DFT results

Within DFT (PBEsol), a neutral Nb-on-C antisite (Nb$_{\mathrm{C}}$) (site 4 of 4) in NbTa$_2$VC$_4$ [Pmm2, orthorhombic] (32-atom cell, chemical potentials of the pure elements) is found to have a defect formation enthalpy ΔH$_f$ of 4.82 eV.
A two-dimensional crystal of graphite (C) [P6$_3$/mmc, hexagonal] (thickness of 2 layers) was studied in hybrid DFT (HSE06) (remark: doubtful), where its work function φ equals 4.34 eV. In experiments on C (graphene monolayer, P63/mmc), the work function is 4.4 eV (monolayer, UPS).
Ge substituting for Sb in K3Au3Sb2 [R-3m] (1 in 8) was studied in rVV10 (remark: doubtful: it includes the strain energy of another functional's geometry), where its substitution energy equals 0.89 eV.
Ga substituting for Si (GaSi) (10-fold site) in NiCoSi$_4$ [R-3m, rhombohedral] (1 of 16 replaced) was studied in MACE-MPA-0 (machine-learned potential), where its substitution energy equals 0.30 eV.
Within HSE06@PBE, the (0001) face of alpha-quartz SiO$_2$ [P3$_2$21, trigonal] (d$_{slab}$ = 9.1 Å) is found to have an ionisation energy of 9.73 eV. Experimentally, SiO2 (amorphous) has an ionisation energy of 9.4 eV.
The (001) face of Li$_4$NF [I4$_1$/a, tetragonal] (d$_{slab}$ = 9.8 Å) was studied in DFT (PBEsol), where its ionisation energy equals 2.48 eV.
As substituting for S (AsS) in sulvanite-type TaCu$_3$S$_4$ [P-43m, cubic] (6.25% As substitution) was studied in DFT (PBEsol), where its calculated largest spacing between adjacent energy levels near the Fermi level equals 1.659 eV and its calculated highest occupied to lowest unoccupied eigenvalue gap equals 0.000 eV. Measurements on undoped TaCu3S4 (P-43m) find an optical gap of 2.7 eV (at an unstated temperature, by optical absorption).
Nb$_2$ScLaO$_8$ [I-4, tetragonal] was studied in DFT (PBEsol), where its mean atomic volume equals 12.2 Å^3/atom.
Within DFT (PBE), MoWO$_6$ [Cmm2, orthorhombic] (remark: doubtful) is found to have a m$_h$* (harmonic average over directions) of 1.648 m_e.
Within PET-OMat-S (machine-learned potential), the (0001) surface of TiGe [P63/mmc] (12.7 Å film) is found to have a surface formation energy of 1.15 J/m².
Within HSE06@PBE, the (001) face of t-NbLaO$_4$ (d$_{slab}$ = 5.7 Å) is found to have a calculated bandgap energy of 6.25 eV. Experimentally, bulk NbLaO4 (monoclinic fergusonite, C2/c) has a band gap of 4.35 eV (powder, UV-vis diffuse reflectance).
Within PW91, the (100) face of PtZrSi$_2$ [Pmn2$_1$, orthorhombic] (d$_{slab}$ = 4.1 Å) (remark: doubtful: it includes the strain energy of another functional's geometry) is found to have a surface formation energy of 1.30 J/m².